DFT results

| crystal | symmetry | system | functional | atomic volume [Å³ per atom] | measured |
|---|---|---|---|---|---|
| Rb2Cu2HfS4 | C222 | +3% uniaxial strain along [001] | HSEsol | 24.1 | - |
| orthorhombic CaCdCu4O6 | No. 25 | - | HSE06 | 12.2 | - |
| tetragonal WPtCu | No. 129 | +2% (110) biaxial strain | HISS+SOC | 14.4 | - |
| hexagonal NiSn | No. 194 | - | PBEsol | 16.8 | volume = 18.18 Å³/atom (diffraction) |
| orthorhombic CsBeBr2Cl | No. 36 | - | PET-OMAD-S (machine-learned potential) | 32.0 | - |
| orthorhombic BaSbAs | No. 38 | pressurized to 1.5 GPa | r²SCAN+SOC | 31.6 | - |
| rhombohedral nickel carbide | - | +2% (10-10) biaxial strain | SG4 | 9.7 | - |
| rhombohedral Mg2AuN | No. 166 | - | PBEsol | 14.3 | - |
| trigonal Mg2PbS3 | No. 164 | -1% (0001) biaxial strain | PBEsol+D3(BJ) | 19.1 | - |
| orthorhombic MoGeSi | No. 65 | - | r2SCAN | 14.2 | - |
| monoclinic Te4AsP3Se2 | No. 8 | - | HSE06+D3(BJ) | 23.0 | - |
| gamma-germanium nitride | - | -1% [001] uniaxial strain | r2SCAN | 9.9 | - |